DFT results

PbFCl-type strontium fluorochloride
functional: PBE+D3
bulk modulus K: 52 GPa
observed: bulk modulus 61 GPa

BaFeSi$_{4}$O$_{10}$ (P4/ncc, tetragonal)
functional: AM05, Reuss's bound, as under hydrostatic pressure
bulk modulus K: 80 GPa
observed: bulk modulus 62 GPa (gillespite I (tetragonal), single crystal, isothermal, static compression)

Ta4AlC3 (P63/mmc), on the r2SCAN structure
functional: RPA
bulk modulus K: 250 GPa
observed: bulk modulus 261 GPa (powder, anvil cell compression)

tetragonal CsPb2Br5 (I4/mcm)
functional: r2SCANh
bulk modulus K: 14 GPa
observed: bulk modulus 11.5 GPa (tetragonal layered, high-pressure diffraction)

LaRu4Sb12 (Im-3)
functional: B3LYP
bulk modulus K: 93 GPa
observed: bulk modulus 98 GPa (filled skutterudite)

Li$_{2}$B$_{4}$O$_{7}$ (lithium tetraborate) (I4$_{1}$cd, tetragonal)
functional: optB88-vdW
bulk modulus K: 42 GPa

PbBrF (P4/nmm)
functional: PBE0
bulk modulus K: 27 GPa

L12 scandium trialuminide (Pm$\bar{3}$m, cubic)
functional: PET-OMAD, Reuss's bound at 300 K, on a structure that the potential relaxed and DFT didn't
bulk modulus K: 75 GPa
observed: bulk modulus 99 GPa (L1_2, 298 K)

Cs2AgBiCl6 double perovskite (Fm-3m)
functional: PBE0
bulk modulus K: 24 GPa

LiGaO$_{2}$ (lithium gallate) (Pna2$_{1}$, orthorhombic)
functional: PBE+D3
bulk modulus K: 92 GPa

skutterudite cobalt triarsenide (Im$\bar{3}$, cubic)
functional: HSE06
bulk modulus K: 125 GPa
observed: bulk modulus 101 GPa (skutterudite)

α-beryllium hydride
functional: AM05
bulk modulus K: 24 GPa

FeOCl (Pmmn)
functional: rVV10, under hydrostatic pressure
bulk modulus K: 34 GPa
observed: bulk modulus 45 GPa (FeOCl type, 6 K, XRD equation of state)

bismuthinite (bismuth sulfide)
functional: r2SCANh, Reuss's bound, as under hydrostatic pressure
bulk modulus K: 25 GPa
observed: bulk modulus 36.6 GPa (pressure-volume equation of state)

TbVO4 (I41/amd)
functional: r2SCAN+rVV10
bulk modulus K: 148 GPa
observed: bulk modulus 122 GPa (zircon, powder, 300 K, high-pressure synchrotron XRD)

Mg$_{10}$Si$_{3}$O$_{14}$(OH)$_{4}$ (Pnn2, orthorhombic)
functional: PBEsol
bulk modulus K: 144 GPa
observed: Mg10Si3O14(OH)4 (superhydrous B, Pnnm): bulk modulus 153.83 GPa (Hill average of single-crystal elastic constants)